Crystal  Space group  Case  Functional  Result  expt.
tetragonal Ga$_5$AgRu$_4$  P4/mmm  -  PET-MAD-S 1.6 (machine-learned potential)  shear modulus (Hill average) 68.82 GPa; Young's modulus (Hill average) 179.8 GPa; elastic constant C11 257.9 GPa; elastic constant C12 116.4 GPa; elastic constant C13 104.5 GPa; elastic constant C33 227.7 GPa  -
orthorhombic HfGe$_3$  Cmcm  -  r2SCAN+SOC  density of states within about 0.2 eV of the Fermi level 0.269 states/eV per atom  -
cubic K2SnCl6  Fm-3m  -1% biaxial strain in the (001) plane  DFT (PBEsol)  volume 27 Å³ per atom  unstrained K2SnCl6 (Fm-3m): volume = 27.45 Å³/atom (diffraction)
tetragonal Zn$_2$Rh$_4$HfCd  P4/mmm  -  r2SCAN meta-GGA  formation energy -0.6 eV per atom  -